- Ga4Rb4Sb12SnZn6 [I-43m]: hybrid DFT (HSE06) computed VBM–CBM gap 1.26 eV
- HfO2 [R-3]: HSE06+D3 computed VBM–CBM gap 6.18 eV; vs measured: HfO2 (P21/c): band gap = 5.9 eV
- chalcopyrite As2BeSi: r²SCANh magnetic moment per atom 0.00 μB per atom
- Al4O12Si3 [I-42d]: hybrid DFT (HSE06) computed E_g^dir 7.71 eV, density 3.60 g/cc, energy relative to competing phases 36 meV atom⁻¹
- NF3 [I-43m]: rev-vdW-DF2 formation enthalpy -0.52 eV per atom
- Hg2Se4Si [I-42m]: r²SCAN+rVV10 V/N 27.4 Å3/atom
- Ni7O21Sr9 [R-3c]: r²SCAN+U density 5.49 g/cc, energy relative to competing phases 3 meV atom⁻¹
- willemite-type GeO4Zn2: DFT (r2SCAN) density 4.75 g/cc, energy relative to competing phases 15 meV atom⁻¹, E_coh 4.31 eV per atom; vs measured: density = 4.823 g/cm³ (R-3)